First-principles data

compound; symmetry; system; method; result; measured
Ti5GeSi2; I4/mcm, no. 140; -; DFT-r2SCAN; "lattice parameter along the a axis 6.572 Å; length of lattice vector c 11.51 Å; ρ 4.920 g/cm³; avg. NN distance r_NN 2.558 Å"; -
N; P63/mmc, no. 194; under 1.5 GPa; HSE06+D3; "lattice parameter along the a axis 3.406 Å; length of lattice vector c 7.038 Å; ρ 1.316 g/cm³; avg. NN distance r_NN 1.102 Å; shortest N–neighbor distance in the first coordination shell 1.102 Å; longest center-to-vertex distance in the N coordination polyhedron 1.102 Å"; "N2 (hcp, P63/mmc) at ambient pressure: a = 4.04, c = 6.6 Å (40 K); N2 (β, hexagonal, P63/mmc) at ambient pressure: density 0.995 g/cm³ (X-ray)"
La2Ni3ZnSb4; P-4m2; -0.5% uniaxial strain along [110]; DFT-PBEsol; "lattice parameter along the a axis 4.500 Å; length of lattice vector c 10.04 Å; ρ 8.218 g/cm³; avg. NN distance r_NN 2.696 Å; shortest Sb–neighbor distance in the first coordination shell 2.480 Å; longest center-to-vertex distance in the Sb coordination polyhedron 2.629 Å"; -
ZnPbTe2; R-3m, no. 166; -; DFT-r2SCAN; "lattice parameter along the a axis 4.296 Å; length of lattice vector c 21.61 Å; ρ 7.612 g/cm³; avg. NN distance r_NN 2.994 Å; shortest Te–neighbor distance in the first coordination shell 2.915 Å; longest center-to-vertex distance in the Te coordination polyhedron 3.230 Å"; -
TaTi3C2Ge2; Pmm2; +1.6% uniaxial strain along [001]; DFT-r2SCAN; "lattice parameter along the a axis 3.038 Å; unit-cell edge length b 5.740 Å; length of lattice vector c 6.619 Å; ρ 7.104 g/cm³; avg. NN distance r_NN 2.319 Å; shortest Ta–neighbor distance in the first coordination shell 2.230 Å"; -
Ruddlesden-Popper SnBa2O4; I4/mmm, no. 139; uniaxially strained by -1% along [110]; DFT-HSE06; "lattice parameter along the a axis 4.138 Å; length of lattice vector c 13.30 Å; ρ 6.670 g/cm³; avg. NN distance r_NN 2.231 Å; shortest Sn–neighbor distance in the first coordination shell 2.066 Å; longest center-to-vertex distance in the Sn coordination polyhedron 2.069 Å"; "SnBa2O4 (I4/mmm): density 6.4 g/cm³ (nanostructure, experimental, nanocrystalline powder, hydrostatic in toluene); unstrained SnBa2O4 (K2MgF4 type, I4/mmm): a = 4.14, c = 13.295 Å"
RuCo2Ni2Si10; R3m; at 6 GPa; DFT-r2SCAN; "lattice parameter along the a axis 3.737 Å; length of lattice vector c 47.33 Å; ρ 5.371 g/cm³; avg. NN distance r_NN 2.274 Å; shortest Ru–neighbor distance in the first coordination shell 2.359 Å; longest center-to-vertex distance in the Ru coordination polyhedron 2.542 Å"; -
ZrTe5; Cmcm, no. 63; -; r2SCAN+D3(BJ); "lattice parameter along the a axis 4.016 Å; unit-cell edge length b 14.75 Å; length of lattice vector c 13.67 Å; ρ 5.981 g/cm³; avg. NN distance r_NN 2.885 Å; shortest Zr–neighbor distance in the first coordination shell 2.962 Å"; a = 3.96, b = 14.5, c = 13.78 Å (powder X-ray diffraction, on the paper's own axes), density 6.079 g/cm³ (298 K, pycnometry)
NbVO4; P21/m, no. 11; -; DFT-PBEsol; "lattice parameter along the a axis 6.132 Å; unit-cell edge length b 3.893 Å; length of lattice vector c 8.838 Å; ρ 3.272 g/cm³; avg. NN distance r_NN 1.859 Å; interaxial angle β in the conventional cell 90.01 °"; -
Pd3Te8; R-3, no. 148; uniaxially strained by +2.4% along [0001]; DFT-r2SCAN; "lattice parameter along the a axis 9.426 Å; length of lattice vector c 11.07 Å; ρ 7.840 g/cm³; avg. NN distance r_NN 2.689 Å; shortest Te–neighbor distance in the first coordination shell 2.674 Å; mean lateral strain ε_lat -0.737 %"; -
YScTaNbO8; P2; +3% uniaxial strain along [100]; DFT-r2SCAN; "lattice parameter along the a axis 5.135 Å; unit-cell edge length b 5.552 Å; length of lattice vector c 5.133 Å; ρ 6.093 g/cm³; avg. NN distance r_NN 1.965 Å; shortest Y–neighbor distance in the first coordination shell 2.217 Å"; -
In4N3P; Cm, no. 8; +0.8% isotropic strain within the (001) plane; DFT-r2SCAN; "lattice parameter along the a axis 12.11 Å; unit-cell edge length b 7.446 Å; length of lattice vector c 8.786 Å; ρ 6.140 g/cm³; avg. NN distance r_NN 2.225 Å; shortest P–neighbor distance in the first coordination shell 2.444 Å"; -